* MgHg2N2 [P-3m1]: PET-OMAD-S (machine-learned potential) cell volume per atom 13.9 Å^3/atom
* BaS [P6_3/mmc], under uniaxial strain of +2.4% in the [1-100] direction, other dimensions fixed: PET-OMat-S (machine-learned potential) (remark: without LO-TO splitting) top zone-centre optical mode 219 cm-1 [observed: unstrained BaS (Fm-3m): highest zone-centre phonon 150 cm⁻¹ (infrared reflection TO mode)]